Computed values

Experimentally, unstrained ZnO (P63mc) has a band gap of 3.4 eV (298 K). With LDA, we obtain for zincite (ZnO) (+1.8% [1-100]/[11-20] shear strain) a theoretical bandgap of 0.70 eV.
With HISS+SOC, we obtain for monoclinic PtAl7 [C2/m] a theoretical bandgap of 0.00 eV.
With r2SCANh, we obtain for orthorhombic Ca2SiSe4 [Ama2] a theoretical bandgap of 3.36 eV.
With PBEsol+DMFT, we obtain for trigonal ordered Ta0.5Nb0.5S1.75Se0.25 [P3m1] a theoretical bandgap of 0.00 eV.
Measurements on unstrained ZnS (phase not stated) find a band gap of 3.66 eV (direct, bulk). Calculations on 10H-ZnS (under biaxial strain of +1.5% in the (11-20) plane, other dimensions fixed) with DD-r2SCANH yield a theoretical bandgap of 3.77 eV.
With HSE, we obtain for rhombohedral ordered Zn0.2Cd0.8S0.4Te0.6 [R3m] a theoretical bandgap of 0.95 eV.
Calculations on tetragonal ZrAuSn2 [P4/mmm] with TM yield a theoretical bandgap of 0.00 eV.
With r2SCAN+SOC, we obtain for half-Heusler NbIrGe a theoretical bandgap of 0.83 eV.
With DD-r2SCANH, we obtain for monoclinic KAgO2 [C2/c] (under biaxial strain of +1.5% in the (001) plane, other dimensions fixed) a theoretical bandgap of 4.02 eV.
With HSE, we obtain for CaCdAg4 [F-43m] a theoretical bandgap of 0.00 eV.
With GW (G0W0@r2SCAN), we obtain for trigonal YAlN2 [P3m1] a theoretical bandgap of 2.75 eV.
Calculations on Zr2RuVN4 [P3m1] with HISS yield a theoretical bandgap of 0.00 eV.
In the lab, unstrained TaTe4 (P4/mcc) shows a band gap of 0 eV (metallic, no gap). With HSE, we obtain for tetragonal TaTe4 [P4/mcc] (uniaxially strained by -0.8% along [001]) a theoretical bandgap of 0.00 eV.
In experiments on MgTe (F-43m), the band gap is 3.6 eV. Calculations on zinc-blende MgTe with r²SCAN yield a theoretical bandgap of 3.10 eV.
Calculations on orthorhombic ordered Mg0.5Cd0.25Zn0.25Te0.5Se0.5 [Pmm2] with r2SCAN+SOC yield a theoretical bandgap of 1.59 eV.
Calculations on V2SiSb3 [P-4m2] with HSE yield a theoretical bandgap of 0.00 eV.
Calculations on Mo2Cr3Fe [R-3m] (at 8 GPa) with HSE yield a theoretical bandgap of 0.00 eV.
With LDA, we obtain for Ti4SnGeAs2Te4 [I-42m] (at 3 GPa) a theoretical bandgap of 0.00 eV.
Calculations on orthorhombic CrNiIrPt [Pmmm] with HISS yield a theoretical bandgap of 0.00 eV.
In experiments on unstrained Cs2AgBiBr6 (double perovskite, Fm-3m), the band gap is 2.19 eV. With M11, we obtain for cubic Cs2AgBiBr6 ((001) biaxial strain, ε = +1%) a theoretical bandgap of 6.75 eV.
With r2SCAN+rVV10, we obtain for hexagonal MnGa2Al6 [P-62m] a theoretical bandgap of 0.00 eV.
Experiment gives unstrained ScNbO4 (monoclinic wolframite-type, P2/c) a band gap of 4.8 eV (powder, UV-vis diffuse reflectance). With HSE, we obtain for ScNbO4 [C2/m] (on the lattice of AlNbO4) a theoretical bandgap of 5.09 eV.
Calculations on monoclinic ordered ZnSe0.6S0.2Te0.2 [Cm] (under biaxial strain of +2% in the (001) plane, other dimensions fixed) with r2SCAN0 yield a theoretical bandgap of 2.85 eV.
Calculations on tetragonal KNa4CuO2Se [P4/mmm] with HSE yield a theoretical bandgap of 2.84 eV.